Within r²SCAN, a (114)-oriented surface of MoNb₂ (No. 139) is found to have a work function of 3.86 eV.

bismuth dioxide (No. 15) was studied in HSE06+D3, where its volume equals 13.6 Å³/atom. In the lab, it shows a volume of 13.98 Å³/atom (diffraction).

Al₄InCuS₈ (No. 160) was studied in r²SCAN, where its shear modulus equals 44 GPa and its Young's modulus equals 115 GPa.

Within r²SCAN, Ag₅MgSr (No. 119) is found to have a net moment of 0.00 μB/atom.

Within the study of a defect (r²SCAN, against HSE06's band edges), a Ti atom occupying a Ga lattice site in ordered AgGaSe₀.₅S₁.₅ (No. 5) is found to have a defect's formation energy in mid-gap, under the growth that favours it of 0.74 eV and a defect's formation energy in mid-gap on its cheapest site, under the growth that favours it of 0.74 eV.

O at an interstitial site in half-Heusler BiPtDy was studied in r²SCAN (remark: 4f moments left out), where its binding energy of one added O atom equals 1.74 eV, its volume that one added O atom takes up equals 14.8 Å³ and its change of the cell's net moment with one O atom added equals 0.00 μB.

Zr₅O₂N₄ (No. 12) was studied in r²SCAN, where its density equals 6.46 g/cm³, its energy above competing phases equals 218 meV/atom, its cohesive energy equals 7.07 eV/atom and its states at Fermi level equals 0.32 per eV per atom.

SnBeAg₂Se₄ (No. 121) was studied in r²SCAN+rVV10, where its energy of formation equals -0.40 eV/atom.

A (013)-oriented surface of E-phase NiTiSi (without spin polarization) was studied in r²SCAN, where its surface energy equals 2.47 J/m2.

Within evGW0 from r²SCAN, c-indium oxide is found to have a least direct gap by evGW0 of 3.05 eV. In experiments on it, the band gap is 2.9 eV (bixbyite, direct).

SnZnSbAs (No. 9) was studied in r²SCAN+rVV10, where its shear modulus equals 31 GPa and its Young's modulus equals 78 GPa.

A (112̄0)-oriented surface of Ni₅Th (No. 191) was studied in r²SCAN, where its work function equals 3.97 eV.

rock salt-derived NbMg₂N₃ (No. 12) was studied in r²SCAN, where its theoretical least direct gap equals 1.56 eV.

GaNi₂Y (No. 62) was studied in r²SCAN+rVV10, where its density equals 7.30 g/cm³, its energy above competing phases equals 50 meV/atom, its cohesive energy equals 4.81 eV/atom and its states at Fermi level equals 0.66 per eV per atom.

Within r²SCAN, Nd2MgIr2 (Immm) is found to have an elongation of the equilibrium shape of 1.04, a flatness of the equilibrium shape of 1.07, a share of the equilibrium shape on its main form of face of 47.4 %, a mean surface energy of the equilibrium shape of 1.16 J/m², a formation energy of a 5 nm particle of -0.475 eV per atom and a sphericity of the equilibrium shape of 0.95.

CuCoO2 (P63/mmc) was studied in r²SCAN+U+rVV10, where its net moment equals 0.00 μB/atom.

Within r²SCAN, L12 ScGa3 (Pm-3m) is found to have a density of 6.24 g/cm³, an energy above competing phases of -45 meV/atom, a cohesive energy of 3.65 eV/atom and a states at Fermi level of 0.43 per eV per atom.

Sn₂₃Rh₃₆Zr (No. 146) was studied in r²SCAN, where its density equals 10.14 g/cm³, its energy above competing phases equals 88 meV/atom, its cohesive energy equals 4.97 eV/atom and its states at Fermi level equals 0.28 per eV per atom.

A (010)-oriented surface of Ni₂Y₃Ge₃ (No. 63) was studied in the study of adsorption in HSE06 (starting from r²SCAN's structures), where its adsorption energy of O by HSE06 equals -1.303 eV.

AgAsO₃ (No. 2) was studied in HSE06, where its theoretical least direct gap equals 2.14 eV.

Within r²SCAN, Mg₃Tb (No. 225) (remark: 4f levels left out) is found to have a theoretical band gap of 0.00 eV.

Within r²SCAN+rVV10, a (001)-oriented surface of GdBr₂Cl (No. 12) is found to have an adsorption energy of CO by the try's functional of -0.08 eV and a length of the adsorbed CO's bond of 1.127 Å.

SnHgCu₂Te₂Se₂ (No. 42) was studied in r²SCAN, where its volume equals 27.4 Å³/atom.

Within r²SCAN, interstitial He in PtN2 (Pa-3) is found to have a binding energy of one added He atom of -4.07 eV, a volume that one added He atom takes up of 5.0 Å³ and a change of the cell's net moment with one He atom added of 0.00 μB.